When the MoC gate electrode on 1.8-nm-thick HfO2 and 0.7-nm-thick SiO2 with a capping plane containing 1 Al and a contact plane containing 2 Pt is calculated with our DFT code (LDA), the gate-source threshold voltage is 0.625 V, the log10 of the gate leakage current density is -5.79 A/cm², the channel sheet density Ns is 1.12 10¹²/cm², the effective work function is 4.83 eV and the work of separation is 3.56 J m-2.
When LaPd2Ga in Pnma is calculated with r²SCAN, the volume is 19.9 Å3/atom.
When CaMgSi2O6 in P1 is calculated with r²SCAN, the ΔHf is -3.16 eV/atom. Experiment gives CaMgSi2O6 (diopside, C2/c) a formation enthalpy of -3201.5 kJ/mol (298 K).
When a (1 0 1) slab of CuSr in Pnma is calculated with r²SCAN, the surface energy per unit area is 0.56 J m-2.
We ran r²SCAN+rVV10 on a (0001) slab of magnesium tellurite in R-3 and found that its ionization energy (IE) calculated with a semilocal XC functional is 5.28 eV and its χ (semilocal DFT) is 1.64 eV.
When a (0 1 0) slab of ScSiTe in Cmcm is calculated with PBE, the workfunction is 5.09 eV.
When aluminum-doped 4H-SiC with a doping concentration of 10^17.9 cm⁻³, grown at 1900 °C, an anion share of 1 and a hydrogen pressure of 10^−1 bar is calculated with VASP (PBEsol with hybrid band edges) (remark: hydrogen from H2 or its compound with the anion, whichever gives it the lower chemical potential), the log₁₀ of the valence-band hole concentration in cm⁻³ is 15.82, the decimal logarithm of the compensation charge density in cm⁻³ is 14.13 and the dopant supersaturation is -1.47 eV.
We ran r²SCAN on Nb5B8S2 in P-3m1 and found that its ΔHf is -0.86 eV/atom.
We ran PBE on BaOsSi in P4/nmm and found that its volume is 28.9 Å3/atom.
We ran r²SCAN on BaGeNi in Pnma and found that its volume is 25.2 Å3/atom. As measured, BaGeNi (Pnma) has a volume of 25.03 Å³/atom (293 K, diffraction).
We ran r²SCAN+rVV10 on wurtzite aluminum monophosphide and found that its theoretical density is 2.35 g/cc and its energy of cohesion is 4.37 eV/atom. When AlP (F-43m) is measured, the cohesive energy is 193 kcal/mol (four-coordinate structure). When AlP (cubic, F-43m) is measured, the density is 2.4 g/cm³ (300 K).
When BaFMgP in P4/nmm (ion: Mg, by: vacancy) is calculated with the learned potential PET-MAD (on structures that it relaxed and DFT didn't), the vacancy-mediated Mg migration barrier (MLIP) is 0.75 eV.
We ran r²SCAN+rVV10 on the (0001) surface of KLaPt4 in R-3m and found that its workfunction is 2.37 eV.
We ran PBE on LaAl2Ge2 in P-3m1 and found that its ΔHf is -0.47 eV/atom.
When ZnTe, doped with 10^17.4 cm⁻³ As, grown at 720 °C with anion share 0.2 is calculated with VASP (PBEsol with hybrid band edges), the log₁₀ of the valence-band hole concentration in cm⁻³ is 17.32, the EA − EV is 0.0495 eV and the dopant supersaturation is -0.612 eV.
We ran r²SCAN on M'-dysprosium orthotantalate and found that its surface energy weighted by Wulff facet area fractions is 1.08 J m-2, its dominant facet family's share of the equilibrium crystal shape (ECS) area is 41 %, its Wulff shape flatness is 1.22, its Wulff shape elongation is 1.4, its sphericity of the equilibrium crystal shape is 0.88 and its 5 nm particle formation energy is -3.474 eV/atom.